Calculated properties

O3-NaRhO2 (R-3m) was studied in r²SCAN, where its computed E<sub>g</sub> equals 1.72 eV. In the lab, NaRhO2 (R-3m) shows a band gap of 1.8 eV (298 K, UV-vis diffuse reflectance).
Pd<sub>2</sub>Ca<sub>3</sub> (R-3, No. 148) was studied in r²SCAN, where its computed E<sub>g</sub> equals 0.00 eV.